DFT results

We ran r2SCAN on tetragonal Al2 S2 Te1 [I41md] and found that its orientationally averaged effective hole mass (harmonic average) is 1.765 m0.

When ZrSiO4 [I41/amd] (+4.5% biaxial strain in the (110) plane, other dimensions held) is calculated with LC-ωPBE, the calculated VBM–CBM gap is 11.65 eV. In the lab, unstrained ZrSiO4 (I41/amd) shows a band gap of 7.1 eV (estimate from synchrotron-excited luminescence spectra).

When La2NbAsO8 [I-4m2] is calculated with MACE-MPA-0+D3(BJ) (machine-learned potential), the isotropic shear modulus μ (Hill approximation) is 33.98 GPa, the Hill-averaged Young's modulus is 92.91 GPa, the highest Γ-point phonon frequency of the simulation cell is 865.1 cm⁻¹, the ΔH_mix relative to LaNbO4 (I41/amd) and LaAsO4 (I41/amd) is 1.483 meV/atom, the isotropic Poisson ratio (VRH) is 0.367 and the polycrystalline longitudinal elastic wave velocity vl is 5.696 km/s.

When orthorhombic Nb-Ga compound NbGa [Cmmm] is calculated with WC, the ΔEf is -0.27 eV atom⁻¹.